Computed values

Task: estimate the HSEsol result for monoclinic AlIRb2S2 [C2/m].
Answer: energy of formation -1.47 eV/atom

Q: What does r2SCAN meta-GGA give for orthorhombic F6Li3Lu [Cmc21]?
A: The volume is 10.9 Å³/atom.

Q: What does r2SCAN+U give for tetragonal F3Li3NiO [P4/mmm]?
A: The net moment is 0.00 μB/atom.

Q: What does GGA-PBE give for orthorhombic CuRb2Se4Ta [Fddd]?
A: The volume is 32.8 Å³/atom.
In experiments on it, the volume is 31.01 Å³/atom (diffraction).